Simulation summary

crystal & space group & case & expt. & method & result \\
\hline
orthorhombic Ge$_2$N$_2$O & Cmc2$_1$, orthorhombic & - & volume 13.68 Å³/atom (diffraction) & PBEsol & volume 13.9 Å³ per atom \\
hexagonal ordered W$_{0.5}$Mo$_{0.5}$N & P6$_3$/mmc, hexagonal & Ti$_\text{W}$, 1 of 8 replaced & - & PBEsol & substitution energy -3.62 eV \\
tetragonal Ru$_2$Si$_2$Y(100) surface & I4/mmm, tetragonal & thickness t = 8.3 Å & - & PBEsol & density of states within about 0.2 eV of the Fermi level 0.707 states/eV per atom \\
monoclinic O$_5$S$_3$W$_4$ & Cm, monoclinic & 2D sheet, 1 ML & - & HSEsol & calculated smallest direct gap 2.557 eV \\